hybrid DFT (HSE06) gives PbLaO2Br (space group Cmcm) a theoretical electronic band gap of 3.93 eV. DD-r²SCANH with spin-orbit coupling gives Li3TiSbO6 (space group C2) a theoretical electronic band gap of 5.89 eV. r²SCAN+rVV10 gives thallium monotelluride (space group Pm-3m) a theoretical electronic band gap of 0.00 eV. r²SCAN+rVV10 predicts that Hf2TeI2 (space group R-3m) has a theoretical electronic band gap of 0.34 eV. hybrid DFT (HSE06) predicts that perovskite cadmium titanium oxide (space group Pnma) has a theoretical electronic band gap of 3.73 eV. Experiment gives CdTiO3 (Pnma) a band gap of 2.8 eV (powder, diffuse reflectance). DFT (r2SCAN) gives Li2Cd3SnSb4 (space group P4/mmm) a theoretical electronic band gap of 0.00 eV. DD-r²SCANH with spin-orbit coupling gives δ-zinc dichloride a theoretical electronic band gap of 7.33 eV. r²SCAN+rVV10 predicts that yttrium silver sulfide (YAgS2) (space group R-3m) has a theoretical electronic band gap of 2.30 eV. G0W0 with spin-orbit coupling predicts that LaBiSb2O8 (space group C2) has a theoretical electronic band gap of 4.54 eV. hybrid DFT (HSE06) predicts that barium cadmium niobate (space group P-3m1) has a theoretical electronic band gap of 4.49 eV. hybrid DFT (HSE06) predicts that Ba2Mn2SbAsF2 (space group P4mm) has a theoretical electronic band gap of 1.46 eV. hybrid DFT (HSE06) predicts that antimony(III) oxide (space group P2_1/m) has a theoretical electronic band gap of 3.68 eV. In experiments on Sb2O3 (Fd-3m), the optical gap is 4.0 eV (roughly, for indirect transitions, at an unstated temperature, by optical measurements). hybrid DFT (HSE06) gives Li3BiSeBr4 (space group R3m) a theoretical electronic band gap of 1.92 eV. DD-r²SCANH with spin-orbit coupling predicts that Li2SrZrF8 (space group I-4) has a theoretical electronic band gap of 12.08 eV. hybrid DFT (HSE06) predicts that lithium palladium chloride (Li2PdCl4) (space group C2/m) has a theoretical electronic band gap of 2.41 eV. hybrid DFT (HSE06) gives ordered In0.5Ga0.5Cl2 (space group Pnna) a theoretical electronic band gap of 4.09 eV.